Computed values

silver cobalt chloride (AgCoCl3) in Cmc2_1, nanosheet, 2 layers
functional: GGA-PBEsol
remark: not the ground state
net moment: 0.60 μB per atom

ordered GaTe0.5Se0.5 in C2/m
functional: PET-OMAD-S+D3(BJ) (machine-learned potential)
shear modulus (Hill average): 20.17 GPa
Young's modulus (Hill average): 50.92 GPa
Poisson's ratio (Hill average): 0.263

gold gallium antimonide (Au2Ga2Sb) in P6_3/mmc, (0001)-oriented surface, 12.8 Å film
functional: LDA
computed band gap: 0.00 eV

Y8Al in I4/mmm, (100) surface, 10.4 Å film
functional: AM05
work function: 2.14 eV

sodium cobalt tin oxide (Na2CoSnO4) in P2/m, N substituting for O (3-fold site), 1 in 16
functional: r²SCAN
net spin moment of the cell: 13 μB
largest spin moment on one atom: 2.726 μB

CaB12Sn in Fm-3m, N substituting for B, 1 in 48
functional: GGA-PBEsol
substitution energy: 1.27 eV

Hf-Nb-Sn compound HfNbSn in I4/mmm
functional: r²SCAN
computed band gap: 0.00 eV

Y2AgZn3Ga4 in P-4m2
functional: GGA-PBEsol
density of states within about 0.4 eV of the Fermi level: 0.345 states/eV per atom

PbClI in P4/nmm, (100)-oriented surface, 7.1 Å film
functional: LDA
electron affinity: 4.30 eV

Ni-In-Sn compound Ni2InSn2, slab model of the (100) surface, about 9 Å thick ({100} on the underlying tetragonal axes), with Sb for the outermost Sn
functional: HISS+SOC
computed band gap: 0.00 eV

lanthanum iron oxide (LaFeO3) in Imma
functional: GGA-PBEsol
density of states within about 0.4 eV of the Fermi level: 0.559 states/eV per atom
spin polarisation near the Fermi level: -62.85 %
largest spin moment on one atom: 2.431 μB
measured: LaFeO3 (orthorhombic perovskite, Pnma): ordered moment = 4.6 μB (for Fe)

Mn-Fe-Al compound MnFeAl2 in Fm-3m, (110)-oriented surface, 6.1 Å film
functional: WC
density of states within about 0.2 eV of the Fermi level: 0.861 states/eV per atom
spin polarisation near the Fermi level: -50.56 %
largest spin moment on one atom: 2.911 μB

Pt-Co-Ni compound PtCoNi6 in Pmm2
functional: r²SCAN
density of states within about 0.4 eV of the Fermi level: 1.274 states/eV per atom
spin polarisation near the Fermi level: -76.96 %
largest spin moment on one atom: 2.073 μB

titanium niobium germanide (Ti2NbGe6) in C222
functional: r²SCAN
volume: 15.9 Å³ per atom

Zr4VC2N3 in Imm2, neutral Zr-site vacancy (site 4 of 4), 30-atom cell, from the pure elements
functional: r²SCAN
defect formation energy: 3.30 eV

potassium lithium arsenide (KLi2As) in Pmmn
functional: AM05
volume: 23.4 Å³ per atom

Mn-Fe-Ga compound MnFeGa in I4mm, neutral Mn-on-Ga antisite, 27-atom cell
functional: GGA-PBEsol
remark: doubtful
mean outward shift of the defect site's first shell of neighbours: -0.024 Å
largest shift of a host atom: 0.046 Å

Li2AgAsS4 in I-42m
functional: PET-MAD-S 1.6 (machine-learned potential)
bulk modulus: 39 GPa

mercury thallium sulfide (HgTl4S2) in P-1, (100)-oriented surface, 11.6 Å film
functional: HSE06
computed band gap: 1.76 eV

Cu2SiSe3 in Imm2
functional: r²SCAN
density of states within about 0.4 eV of the Fermi level: 0.112 states/eV per atom

Pd-In compound PdIn4 in P4/nbm, (001)-oriented surface, 11.6 Å film
functional: LDA
computed band gap: 0.00 eV

Mg-Ga-Sn compound Mg5GaSn in P4/mmm, Si substituting for Ga, 1 in 8
functional: AM05
remark: doubtful: it includes the strain energy of another functional's geometry
substitution energy: 0.20 eV

Fe-Ir-Co compound FeIrCo4 in Pmmm, (110)-oriented surface, 4.1 Å film
functional: GGA-PBEsol
remark: not the ground state
surface energy: 2.43 J/m²

ordered GaSe0.25S0.75 in C2/m, Pb substituting for Ga (site 4 of 4), 1 in 24
functional: r2SCAN+rVV10
computed widest gap near the Fermi level: 0.635 eV
computed gap between filled and empty levels: 0.440 eV

hafnium zirconium tin sulfide (HfZrSn2S8) in I-4m2, (100)-oriented surface, 4.2 Å film
functional: r²SCAN
surface energy: 0.32 J/m²

Ti5GaSb2 in I4/mcm, (101) surface, 6.9 Å film
functional: PET-OMat-S (machine-learned potential)
surface energy: 1.45 J/m²

stannite Cu2CdGeSe4, Hf substituting for Cu, 1 in 8
functional: GGA-PBEsol
computed gap between filled and empty levels: 0.000 eV
computed widest gap near the Fermi level: 0.224 eV
measured: undoped Cu2CdGeSe4 (I-42m): band gap = 1.14 eV (powder, external quantum efficiency edge)

rubidium lithium cadmium oxide (RbLiCd3O4) in Cm, neutral Li-on-Cd antisite (site 3 of 3), 27-atom cell
functional: TM
net spin moment of the cell: 1 μB
largest spin moment on one atom: 0.336 μB

Ti2CSi in P6_3/mmc, neutral C-on-Si antisite, 32-atom cell, from the pure elements
functional: r2SCAN+D3(BJ)-ATM
defect formation energy: 2.82 eV

Lu-Pb compound LuPb2 in I4/mmm, (100)-oriented surface, 11.5 Å film
functional: WC
remark: doubtful: it includes the strain energy of another functional's geometry
surface energy: 0.82 J/m²

Ti2Co3NiSi2Ge2 in C2
functional: LDA
density of states within about 0.4 eV of the Fermi level: 0.773 states/eV per atom

Co-Cu-Al compound CoCu3Al4 in P4/mmm
functional: MACE-MPA-0 (machine-learned potential)
elastic constant C44: 76.47 GPa
Poisson's ratio (Hill average): 0.349
longitudinal speed of sound in a polycrystal: 5.801 km/s
transverse speed of sound in a polycrystal: 2.797 km/s
elastic Debye temperature: 401.3 K